First-principles data

formula & symmetry & case & method & remark & result & lab value \\
\hline
Ti19S20 & Cm, no. 8 & - & r2SCAN & the magnetic order is undecided & magnetization M 0.00 Bohr magnetons per atom & - \\
NbNaO3 & Pcca, no. 54 & - & r2SCAN & - & cell volume per atom 13.7 Å3/atom & NbNaO3 (Pbcm): volume 11.89 Å³/atom (diffraction) \\
Cu2SiSe3 & Cc, no. 9 & - & r2SCAN+rVV10 & - & density 5.32 g/cc; ΔE vs. competing phases 17 meV/atom; energy of cohesion 3.88 eV per atom & density 5.237 g/cm³ (β, monoclinic, X-ray density) \\
Ba8Ta16PoO23(PO4)16 & C2 & - & r2SCAN & - & E_f -2.90 eV per atom & - \\
ordered Zr0.25Ti0.75O2 & C222, no. 21 & - & r2SCAN & - & cell volume per atom 12.1 Å3/atom & - \\
CoAsTe & P2_13, no. 198 & - & HSE06 & - & calculated energy band gap 1.03 eV & - \\
MgTl4Te3 & I4/mcm, no. 140 & - & r2SCAN+rVV10 & - & density 8.37 g/cc; energy of cohesion 2.79 eV per atom; DOS(E_F) 0.007 per eV per atom & - \\
GaCo2Ge2 & P-3m1, no. 164 & - & r2SCAN & - & magnetization M 0.00 Bohr magnetons per atom & - \\
TaSeO3F3 & R-3, no. 148 & (0001) surface & r2SCAN+rVV10 & - & surface energy 0.13 J/m² & - \\
VO10N3 & P2_1/c, no. 14 & hydrogen interstitial & the study of a defect in HSE06 (with r2SCAN+rVV10's lattice and size correction) & - & HSE06 depth of the defect's deepest level from the nearer band edge 1.66 eV; E_C − E_D of interstitial hydrogen (HSE06) 3.18 eV; formation energy of interstitial H⁺ at the valence band maximum (HSE06, relative to H2 gas) -1.96 eV & - \\
BiAsO4 & I4_1/a, no. 88 & beryllium dopant on a bismuth site & the study of a defect (r2SCAN, against HSE06's band edges) & - & defect formation energy at mid-gap under the most favorable growth conditions 1.78 eV & - \\
CsAgZnGeP4 & I-4 & - & r2SCAN+rVV10 & - & cell volume per atom 24.6 Å3/atom & - \\
ordered MgW0.5Mo0.5N2 & Pbcm, no. 57 & (210) surface & r2SCAN & - & surface energy 2.70 J/m² & - \\
Pa3CsO2N4 & P2_1/c, no. 14 & - & r2SCAN+rVV10 & - & E_f -2.38 eV per atom & - \\
TaAgS3 & Cmcm, no. 63 & neutral missing silver atom, Ag-rich & r2SCAN+rVV10 & - & defect formation energy 0.65 eV & - \\
HfTl4S4 & P2_1/c, no. 14 & - & HSE06 & - & calculated energy band gap 2.86 eV & - \\
TlGd4Al3Ta2O16 & P21/c & - & r2SCAN+rVV10 & the magnetic order is undecided & maximum local moment m_max 6.86 Bohr magnetons; J_s 0.00 T; energy change from FM to the most stable non-FM ordering -2 meV per magnetic atom & - \\
ReC12As3N12F32 & P1, no. 1 & (012) surface & r2SCAN & - & surface energy 0.04 J/m² & - \\
K2ReO4 & I4/mmm & - & r2SCAN, harmonic & - & r2SCAN frequency of the lowest optical mode at Γ (negative values denote imaginary frequencies) -121 cm^-1; frequency of the top phonon branch at Γ at the r2SCAN level, ignoring LO-TO splitting 774 cm^-1; DFT (r2SCAN) frequency of the lowest-lying period-doubling lattice mode (imaginary taken as negative) -111 cm^-1; largest-magnitude imaginary frequency in the r2SCAN phonon spectrum (shown as negative, 0 if none) -121 cm^-1; phonon cutoff frequency from r2SCAN 802 cm^-1 & - \\
Ca5H2Si2O8 & P2_1/c, no. 14 & - & HSE06 & - & calculated min. direct gap 5.92 eV & - \\
AlRe5WV3 & P4mm, no. 99 & - & r2SCAN & - & E_f -0.32 eV per atom & - \\
Al2IrTa3 & P6/mmm, no. 191 & (11-20) surface & r2SCAN & - & surface energy 2.46 J/m² & - \\
In2Nb7C6 & R-3m, no. 166 & - & r2SCAN & - & B_0 213 GPa & - \\
LiLuMgN2 & P3m1 & - & r2SCAN & - & density 6.80 g/cc; ΔE vs. competing phases 40 meV/atom; energy of cohesion 4.69 eV per atom & - \\